First-principles data

Task: estimate the HSE06@PBE result for rock-salt zinc monoxide (space group Fm-3m) (strained +4.5% in shear between [110] and [001]).
Answer: calculated band gap 2.37 eV
In the lab, unstrained ZnO (P63mc) shows a band gap of 3.28 eV (powder, 300 K, photoluminescence).